{"compound": "Nb1 S2 Te2 Zr1", "space_group": "P-6m2", "method": "r2SCAN+rVV10", "calculated band gap [eV]": 0.00}
{"compound": "α-sodium cobalt oxide", "method": "GW (G0W0@PBE)", "calculated band gap [eV]": 1.71}
{"compound": "MoN", "space_group": "P63/mmc", "system": "+1.6% biaxial strain in the (0001) plane", "method": "PW91", "calculated band gap [eV]": 0.00, "experiment": "unstrained MoN (phase not stated): band gap = 0 eV (a metal, no gap)"}
{"compound": "Li1 O13 Ti8", "space_group": "R-3", "system": "at p = 4 GPa", "method": "GFN1-xTB (tight binding)", "calculated band gap [eV]": 0.00}
{"compound": "germanium-III", "method": "LDA", "calculated band gap [eV]": 0.17}
{"compound": "MgAgP", "space_group": "P-62m", "method": "HSEsol", "remark": "doubtful: the step to a band edge, which was taken from another method's bands, may not hold here", "calculated band gap [eV]": 0.00}
{"compound": "NaBiS2", "space_group": "I41/amd", "system": "+2% biaxial strain in the (001) plane", "method": "revPBE", "calculated band gap [eV]": 0.85, "experiment": "NaBiS2 (alloy, Fm-3m): band gap = 1.4 eV (nanostructure, optical absorption)"}
{"compound": "Cs2 N2 Te1 Zn3", "space_group": "P6/mmm", "method": "PBE+D3", "calculated band gap [eV]": 0.42}
{"compound": "PtTe", "space_group": "R-3m", "system": "+1.5% biaxial strain in the (0001) plane", "method": "rev-vdW-DF2", "calculated band gap [eV]": 0.00, "experiment": "unstrained PtTe (R-3m): band gap = 0 eV (a metal, no gap)"}
{"compound": "Ge1 O8 Pb2 Si1", "space_group": "C2/m", "method": "mBJ", "calculated band gap [eV]": 1.16}
{"compound": "cubic BZO", "system": "uniaxial strain ε = +2.4% along [001]", "method": "LDA", "calculated band gap [eV]": 2.92, "experiment": "unstrained BaZrO3 (cubic perovskite, Pm-3m): band gap = 4.76 eV (UV-visible transmittance)"}
{"compound": "Al1 As2 Ga3 P2", "space_group": "Amm2", "system": "uniaxial strain ε = +2.4% along [010]", "method": "PBEsol+D3(BJ)", "calculated band gap [eV]": 0.85}
{"compound": "Mo4 S1 Se7", "space_group": "P3m1", "system": "ε_biax = +0.8% in the (0001) plane", "method": "HSE06@PBE", "calculated band gap [eV]": 1.02}
{"compound": "Mo4SSeTe6", "space_group": "P3m1", "system": "-1.6% biaxial strain in the (0001) plane", "method": "rev-vdW-DF2", "calculated band gap [eV]": 0.19}
{"compound": "Hf2 O8 Si1 Sn1", "space_group": "I-4m2", "system": "-4.5% biaxial (110) strain at constant perpendicular cell length", "method": "HSE06@PBE", "calculated band gap [eV]": 6.07}
{"compound": "tetragonal zirconium oxide", "system": "ε_biax = +1.5% in the (001) plane", "method": "PBEsol", "calculated band gap [eV]": 3.67, "experiment": "unstrained ZrO2 (tetragonal, P42/nmc): band gap = 5.8 eV"}
{"compound": "C2 Hf4 N3 Ta1", "space_group": "R-3m", "method": "PBEsol", "calculated band gap [eV]": 0.00}
{"compound": "tungsten disulphide (WS2)", "space_group": "P6_3/mmc", "system": "+3.6% biaxial (0001) strain at constant perpendicular cell length", "method": "MS2", "calculated band gap [eV]": 0.64, "experiment": "WS2 (P63/mmc): band gap = 1.3 eV (single crystal, p-type)"}
{"compound": "Ge1 Pb1 Si14", "space_group": "P-42m", "method": "r2SCAN", "calculated band gap [eV]": 0.17}
{"compound": "Cr1 Se4 Tl2 Zn3", "space_group": "P-4m2", "method": "LDA", "calculated band gap [eV]": 0.00}
{"compound": "WMo2S6", "space_group": "Cm", "system": "+3% biaxial strain in the (001) plane, other dimensions held", "method": "vdW-DF2", "calculated band gap [eV]": 0.44}
{"compound": "S1 Te1 Zn2", "space_group": "P-4m2", "system": "ε_biax = -3% in the (001) plane", "method": "GW (G0W0@PBE)", "calculated band gap [eV]": 1.49, "experiment": "unstrained ZnS0.5Te0.5 (alloy): band gap = 2.36 eV"}
{"compound": "B1 In1 N2", "space_group": "R3m", "system": "at p = 10 GPa", "method": "WC", "calculated band gap [eV]": 0.86}
{"compound": "Co3Ir", "space_group": "P4/mmm", "system": "on the lattice of Co3Cu", "method": "vdW-DF-cx", "calculated band gap [eV]": 0.00}